First-principles data

alpha-lead dioxide, neutral vacant Pb site, Pb-rich case, periodic cell with 24 atoms by DFT-r2SCAN -> defect formation energy 9.7 eV
YAlO3 (yttrium orthoaluminate) (No. 167), (11-20) slab, t_film = 8.0 Å by HSE06@PBE -> computed bandgap 5.5 eV
Ge3Si5 (R3m), Ga substituting for Si (site 2 of 5), 1 in 20 by DFT-PBEsol -> computed largest spacing between adjacent energy levels near the Fermi level 0.254 eV, computed ε(lowest unoccupied) − ε(highest occupied) 0.000 eV
Mn-Au compound MnAu4 (No. 87) by DFT-PBEsol -> D(E) averaged from about 0.2 eV below to about 0.2 eV above EF 0.310 states/eV per atom, spin polarization around the Fermi energy -3.97 %, max. atomic spin moment ms 3.933 Bohr magnetons [measured: ordered moment 4.15 μB (for Mn)]
(0001) α-quartz germanium dioxide surface (No. 154), t_film = 9.6 Å by PET-OMAD-S (machine-learned potential) -> surface energy γ 0.7 J/m²
rutile magnesium fluoride (No. 136) by PET-MAD-S 1.6 (machine-learned potential) -> formation energy from the elements -3.9 eV per atom [measured: formation enthalpy -1124 kJ/mol (298 K, experimental value from the JANAF tables)]
Ba-Sn compound BaSn (No. 63) by MS2 (remark: doubtful: it includes the strain energy of another functional's geometry) -> formation energy from the elements -0.8 eV per atom
CsLiCrO4 (cesium lithium chromate) (No. 216), (1 1 0) slab, t_film = 14.5 Å by PET-OMAD-S (machine-learned potential) -> surface energy γ 0.3 J/m²
(3 1 1) fcc copper surface, t_film = 4.3 Å by EAM (force field) -> surface energy γ 1.4 J/m² [measured: Cu (Fm-3m): mean surface energy 1.67 J/m² (near melting point)]
Y4PN3 (No. 221) by PET-OMat-S (machine-learned potential) -> bulk modulus 122 GPa
CoAl (cobalt aluminide) (No. 166), (11-20) slab, t_film = 5.4 Å by DFT (LDA) -> WF 4.4 eV
LaH2F (No. 191), neutral vacant La site, supercell size: 32 atoms by DFT-PBEsol (remark: doubtful: the moment doesn't fit the electron count, so bands are partly filled on this k-mesh) -> total magnetization of the cell 0.601 Bohr magnetons, max. atomic spin moment ms 0.043 Bohr magnetons
titanium zinc telluride (TiZnTe4) (No. 10), neutral vacant Ti site, 24-atom simulation cell, with respect to the elemental phases by DFT-PBE (remark: doubtful: it includes the strain energy of another functional's geometry) -> defect formation energy 2.7 eV
HfZrSe2Te2 (No. 10) by revPBE (remark: doubtful: it includes the strain energy of another functional's geometry) -> formation energy from the elements -1.0 eV per atom
Mn-Fe-Ni compound MnFeNi2 (No. 119), (1 0 0) slab, t_film = 3.6 Å by DFT-PBE -> D(E) averaged from about 0.2 eV below to about 0.2 eV above EF 1.068 states/eV per atom, max. atomic spin moment ms 3.893 Bohr magnetons
NbP (niobium phosphide) (No. 187), (11-20) slab, t_film = 4.9 Å by MS2 (remark: doubtful: it includes the strain energy of another functional's geometry) -> surface energy γ 2.4 J/m²